Formula & Space group & System & experiment & Method & Remark & Result \\
\hline
NbSn$_{2}$Se$_{6}$ & C2/m, no. 12 & at 2 gigapascals & - & TM & - & DOS within ~0.2 eV of E$_{F}$ 0.231 states/eV per atom \\
ordered Ga$_{0.5}$Al$_{0.5}$Te$_{0.125}$Se$_{0.875}$ & P3m1, no. 156 & (0001) in-plane biaxial strain of +1.5% & - & DD-r2SCANH & - & calculated bandgap energy 1.8 eV \\
orthorhombic perovskite yttrium scandate & - & - & - & r2SCAN & - & V/N 12 Å³ per atom \\
CsNaInBi & R3m, no. 160 & - & - & HSE12 & - & calculated bandgap energy 0.8 eV \\
MgPb$_{3}$S$_{2}$SeTe & I4mm, no. 107 & ε_[110] = +0.8%, uniaxial & - & r2SCAN & - & strong-absorption edge at α = 10 × 10⁴ cm⁻¹ 1.785 eV; reflectance at 589 nm 43.07 %; refractive index at 589 nm 4.546; Im(ñ) at 589 nm 1.087; refractive index at 193 nm 1.327; Im(ñ) at 193 nm 1.881 \\
ordered IrNiGe$_{1.5}$Si$_{0.5}$ & Pm, no. 6 & (010) in-plane biaxial strain of +1.5% & - & rSCAN & - & calculated bandgap energy 0.0 eV \\
FeCo$_{2}$Ni & I-4m2, no. 119 & (001) in-plane biaxial strain of +1.6% & - & TM & - & DOS within ~0.2 eV of E$_{F}$ 0.728 states/eV per atom; mean magnitude of the group velocity on the Fermi surface 3.656 10⁵ m/s; spin polarisation of the electronic states near the Fermi level -57.56 %; largest atomic spin magnetic moment 2.650 μB \\
ordered ScCo$_{2}$Sn$_{0.5}$Ge$_{0.5}$ & P4/nmm, no. 129 & - & - & HISS & - & DOS within ~0.4 eV of E$_{F}$ 0.336 states/eV per atom; spin polarisation of the electronic states near the Fermi level -50.33 %; largest atomic spin magnetic moment 1.864 μB \\
Sr$_{2}$TeI$_{2}$ & R-3m, no. 166 & - & - & PBEsol+D3(BJ) & - & lowest optical phonon frequency at Γ (imaginary shown as negative) 49.68 1/cm; one-third of the trace of the high-frequency dielectric tensor 4.681; static refractive index n(0) averaged over directions 2.164; n$_{e}$ − n$_{o}$ -0.070 \\
V$_{2}$WGe$_{2}$ & P4/mbm, no. 127 & - & - & PET-OMat-S (machine-learned potential) & - & lowest optical phonon frequency at Γ (imaginary shown as negative) -63.70 1/cm \\
MnMoP$_{2}$ & P6$_{3}$/mmc, no. 194 & - & - & HSE06 & - & DOS within ~0.2 eV of E$_{F}$ 0.380 states/eV per atom; largest atomic spin magnetic moment 3.458 μB \\
Mg$_{2}$ZnSe$_{2}$Te & I-4m2, no. 119 & - & - & HSE06 & - & calculated bandgap energy 2.5 eV \\
TiCo$_{3}$Ni$_{5}$ & Imm2, no. 44 & - & - & r2SCAN & doubtful & magnetization M 0.7 Bohr magnetons per atom \\
MoNi$_{4}$ & I4/m, no. 87 & ε_[110] = -0.75%, uniaxial & unstrained MoNi4 (I4/m): band gap = 0 eV (metallic, no gap) & LDA & - & calculated bandgap energy 0.0 eV \\
uranium arsenide (UAs) & P6$_{3}$/mmc, no. 194 & - & UAs (Fm-3m): formation enthalpy = -234.3 kJ/mol (298 K) & LDA & - & formation energy from the elements 0.1 eV per atom \\
CdSnO2 & Pmn21 & +0.75% uniaxial strain along [010] & - & SCAN & - & calculated bandgap energy 0.5 eV \\
P$_{4}$SeO$_{7}$ & P-1, no. 2 & at 6 gigapascals & - & rev-vdW-DF2 & - & conduction-band effective mass 0.77 m_e \\
ordered Sn$_{0.4}$Ge$_{0.3}$Si$_{0.3}$ & Imm2, no. 44 & (001) plane strained biaxially by -4.5%, remaining dimensions unchanged & - & PET-OMat-S (machine-learned potential) & - & energy relative to the unstrained structure 45.75 meV per atom; avg. in-plane stress (+ = tension) -6.553 GPa \\
BaIn$_{6}$Si$_{2}$ & P4/mmm, no. 123 & - & - & r2SCAN+SOC & - & V/N 26 Å³ per atom \\
LiNbFeSn & F-43m, no. 216 & (001) in-plane biaxial strain of +0.5% & - & PET-OMat-S (machine-learned potential) & - & energy relative to the unstrained structure 0.578 meV per atom; avg. in-plane stress (+ = tension) 1.257 GPa \\
Ga$_{4}$CO$_{4}$ & Cmc2$_{1}$, no. 36 & in the Al$_{4}$CO$_{4}$ lattice & - & LDA & - & conduction-band effective mass 0.31 m_e \\
ordered Mg$_{0.2}$Cd$_{0.8}$S$_{0.2}$Se$_{0.8}$ & R3m, no. 160 & - & - & r2SCAN & - & density 4.938 g/cm³; mean nearest-neighbour distance 2.597 Å; cell parameter a 4.276 Å; cell length c 52.36 Å; mean bond length between the Cd site and its 4 nearest neighbours 2.628 Å \\
IrCo$_{6}$Pt & P-6m2, no. 187 & - & - & PBEsol & - & V/N 11 Å³ per atom \\
RuCu$_{5}$Al$_{4}$ & P3m1, no. 156 & - & - & r2SCAN & - & density 6.564 g/cm³; mean nearest-neighbour distance 2.572 Å; cell parameter a 2.688 Å; cell length c 21.29 Å; mean bond length between the Ru site and its 12 nearest neighbours 2.666 Å \\